DFT results

- Ba2Mg2SeS3 (Pmm2, #25), +2% uniaxial strain along [001]: DFT (r2SCAN) a 4.258 Å, unit cell dimension b 5.078 Å, c 9.825 Å, theoretical density 3.896 g/cm3, mean nearest-neighbour distance 2.723 Å, shortest center-to-vertex distance in the Mg coordination polyhedron 2.512 Å
- NbPt2 (Immm, #71), +3% uniaxial strain along [010]: DFT (r2SCAN) a 2.779 Å, unit cell dimension b 4.090 Å, c 8.416 Å, theoretical density 16.77 g/cm3, mean nearest-neighbour distance 2.779 Å, shortest center-to-vertex distance in the Nb coordination polyhedron 2.779 Å [measured: NbPt2 (Immm): a = 2.801, b = 3.951, c = 8.459 Å (diffraction, on the paper's own axes)]
- Mg2AlNbO6 (R3, #146): DFT (r2SCAN) a 5.067 Å, c 13.57 Å, theoretical density 4.367 g/cm3, mean nearest-neighbour distance 1.921 Å
- CaPd2SiAs (Fmm2): DFT (r2SCAN) (remark: doubtful: the k-mesh, or the interpolation on it, may be too coarse) a 5.921 Å, unit cell dimension b 5.951 Å
- Ta5Pd2 (I4/mmm, #139), +0.8% biaxial strain in the (001) plane: DFT (r2SCAN) a 3.311 Å, c 21.94 Å, theoretical density 15.43 g/cm3, mean nearest-neighbour distance 2.776 Å, shortest center-to-vertex distance in the Pd coordination polyhedron 2.720 Å, maximum distance from Pd to its first-shell neighbors 3.311 Å
- SmNi2P2 (Fmmm, #69), +1% biaxial strain in the (001) plane: DFT-PBEsol a 5.523 Å, unit cell dimension b 5.530 Å, c 9.315 Å, theoretical density 7.696 g/cm3, mean nearest-neighbour distance 2.415 Å, shortest center-to-vertex distance in the Ni coordination polyhedron 2.268 Å
- MgZnIn4O8 (F-43m): DFT (r2SCAN) a 8.935 Å, theoretical density 6.303 g/cm3, mean nearest-neighbour distance 2.071 Å, shortest center-to-vertex distance in the O coordination polyhedron 2.027 Å, maximum distance from O to its first-shell neighbors 2.185 Å
- Sc3RhNi2 (P4/mmm): DFT (r2SCAN) a 3.175 Å, c 9.471 Å, theoretical density 6.178 g/cm3, mean nearest-neighbour distance 2.737 Å
- Mg2Cd2SeTe3 (Fmm2, #42): DFT (r2SCAN) a 9.057 Å, unit cell dimension b 9.065 Å, c 12.72 Å, theoretical density 4.678 g/cm3, mean nearest-neighbour distance 2.692 Å
- Al2Se3 (Cc, #9): hybrid DFT (HSE06) a 11.86 Å, unit cell dimension b 6.792 Å, c 7.383 Å, theoretical density 3.794 g/cm3, mean nearest-neighbour distance 2.360 Å, interaxial angle β in the conventional cell 121.1 ° [measured: density = 3.91 g/cm³ (monoclinic)]
- CrCo4 (I4/m, #87): DFT (r2SCAN) (remark: doubtful) a 5.632 Å, c 3.521 Å, theoretical density 8.557 g/cm3, mean nearest-neighbour distance 2.485 Å, mean interatomic distance between cobalt and its 12 nearest neighbouring atoms 2.507 Å
- HfAlC2 (P4/mmm), +1.2% uniaxial strain along [001]: DFT (r2SCAN) a 3.192 Å, c 4.510 Å, theoretical density 8.292 g/cm3, mean nearest-neighbour distance 2.255 Å, shortest center-to-vertex distance in the C coordination polyhedron 2.255 Å, maximum distance from C to its first-shell neighbors 2.257 Å
- Tl2PdClBr3 (Amm2, #38): hybrid DFT (HSE06) a 4.402 Å, unit cell dimension b 10.42 Å, c 10.76 Å, theoretical density 5.322 g/cm3, mean nearest-neighbour distance 2.673 Å, mean interatomic distance between thallium and its 8 nearest neighbouring atoms 3.452 Å
- ZrNbAl4 (F-43m): DFT (r2SCAN) a 7.363 Å, theoretical density 4.859 g/cm3, mean nearest-neighbour distance 2.751 Å, shortest center-to-vertex distance in the Nb coordination polyhedron 3.053 Å, maximum distance from Nb to its first-shell neighbors 3.188 Å
- TiCo2Pt (P4/mmm, #123), -0.75% biaxial strain in the (001) plane: DFT (r2SCAN) (remark: doubtful) a 3.665 Å, c 3.814 Å, theoretical density 11.69 g/cm3, mean nearest-neighbour distance 2.592 Å, shortest center-to-vertex distance in the Co coordination polyhedron 2.592 Å, maximum distance from Co to its first-shell neighbors 2.645 Å
- ZnInAsSe (R3m, #160): hybrid DFT (HSE06) a 4.201 Å, c 20.41 Å, theoretical density 5.334 g/cm3, mean nearest-neighbour distance 2.508 Å
- InCdGaF6 (P312, #149), +1.2% biaxial strain in the (0001) plane: DFT (r2SCAN) a 5.674 Å, c 5.518 Å, theoretical density 4.435 g/cm3, mean nearest-neighbour distance 2.038 Å, shortest center-to-vertex distance in the Ga coordination polyhedron 1.908 Å, maximum distance from Ga to its first-shell neighbors 1.908 Å
- Ga2AlAs3 (F222, #22): DFT (r2SCAN) a 2.967 Å, unit cell dimension b 7.069 Å, c 21.33 Å, theoretical density 5.808 g/cm3, mean nearest-neighbour distance 2.590 Å, mean interatomic distance between arsenic and its 6 nearest neighbouring atoms 2.732 Å
- MgNiCuZn (F-43m, #216), at 7.5 GPa: DFT (r2SCAN) a 5.808 Å, theoretical density 7.184 g/cm3, mean nearest-neighbour distance 2.515 Å, shortest center-to-vertex distance in the Zn coordination polyhedron 2.515 Å, maximum distance from Zn to its first-shell neighbors 2.515 Å, (V − V_0)/V_0 -5.555 %
- dehydroxylated pyrophyllite (Al2Si4O11) (P-1, #2): rVV10 a 5.230 Å, unit cell dimension b 5.236 Å, c 9.475 Å, theoretical density 2.537 g/cm3, mean nearest-neighbour distance 1.645 Å [measured: a = 5.191 Å (powder X-ray diffraction, on the paper's own axes)]
- Sc2ZnAl3 (R-3m, #166), +0.75% biaxial strain in the (0001) plane: DFT (r2SCAN) a 5.379 Å, c 12.77 Å, theoretical density 3.679 g/cm3, mean nearest-neighbour distance 2.784 Å, shortest center-to-vertex distance in the Sc coordination polyhedron 3.085 Å, maximum distance from Sc to its first-shell neighbors 3.287 Å
- Ca2SF2 (I4/mmm, #139): DFT (r2SCAN) a 3.698 Å, c 12.03 Å, theoretical density 3.032 g/cm3, mean nearest-neighbour distance 2.453 Å, mean interatomic distance between calcium and its 4 nearest neighbouring atoms 2.293 Å
- NSe2O (P-1, #2), at 2 GPa: r2SCAN+D3(BJ) a 3.964 Å, unit cell dimension b 7.717 Å, c 10.10 Å, theoretical density 4.449 g/cm3, mean nearest-neighbour distance 1.712 Å, shortest center-to-vertex distance in the N coordination polyhedron 1.711 Å
- RbAg3Te2 (P-3m1, #164): DFT (r2SCAN) a 5.915 Å, c 7.244 Å, theoretical density 5.025 g/cm3, mean nearest-neighbour distance 2.859 Å, shortest center-to-vertex distance in the Rb coordination polyhedron 3.753 Å, maximum distance from Rb to its first-shell neighbors 3.753 Å
- ScInAl2N4 (P-4m2, #115), at 2.5 GPa: DFT (r2SCAN) a 3.266 Å, c 9.317 Å, theoretical density 4.508 g/cm3, mean nearest-neighbour distance 1.961 Å, shortest center-to-vertex distance in the Sc coordination polyhedron 2.076 Å, maximum distance from Sc to its first-shell neighbors 2.076 Å
- Al3P2As (I-4m2, #119): DFT (r2SCAN) a 3.917 Å, c 16.61 Å, theoretical density 2.838 g/cm3, mean nearest-neighbour distance 2.389 Å, shortest center-to-vertex distance in the Al coordination polyhedron 2.380 Å, maximum distance from Al to its first-shell neighbors 2.436 Å
- NaCuSe (Cmcm, #63): DFT (r2SCAN) a 5.955 Å, unit cell dimension b 7.500 Å, c 5.834 Å, theoretical density 4.219 g/cm3, mean nearest-neighbour distance 2.528 Å, shortest center-to-vertex distance in the Se coordination polyhedron 2.269 Å
- La3LuO6 (P3m1, #156): hybrid DFT (HSE06) a 3.844 Å, c 12.08 Å, theoretical density 7.387 g/cm3, mean nearest-neighbour distance 2.351 Å
- NaLiSn2Cl6 (R3, #146): DFT-PBEsol a 7.037 Å, c 18.29 Å, theoretical density 3.049 g/cm3, mean nearest-neighbour distance 2.617 Å
- Bi2S2Te (C2/m, #12): r2SCAN+D3(BJ) a 7.196 Å, unit cell dimension b 4.155 Å, c 9.946 Å, theoretical density 7.015 g/cm3, mean nearest-neighbour distance 2.842 Å, mean interatomic distance between sulfur and its 3 nearest neighbouring atoms 2.748 Å
- BaTiF6 (R-3m, #166), +2.4% uniaxial strain along [11-20]: DFT (r2SCAN) a 7.411 Å, c 7.196 Å, theoretical density 4.288 g/cm3, mean nearest-neighbour distance 1.981 Å, shortest center-to-vertex distance in the Ti coordination polyhedron 1.871 Å, maximum distance from Ti to its first-shell neighbors 1.874 Å [measured: unstrained BaTiF6 (R-3m): a = 7.368, c = 7.252 Å (single crystal, single-crystal X-ray diffraction)]
- Ge5Si2C (P3m1, #156), +0.75% uniaxial strain along [11-20]: DFT (r2SCAN) a 3.791 Å, c 12.41 Å, theoretical density 4.614 g/cm3, mean nearest-neighbour distance 2.230 Å, shortest center-to-vertex distance in the Ge coordination polyhedron 2.257 Å, maximum distance from Ge to its first-shell neighbors 2.463 Å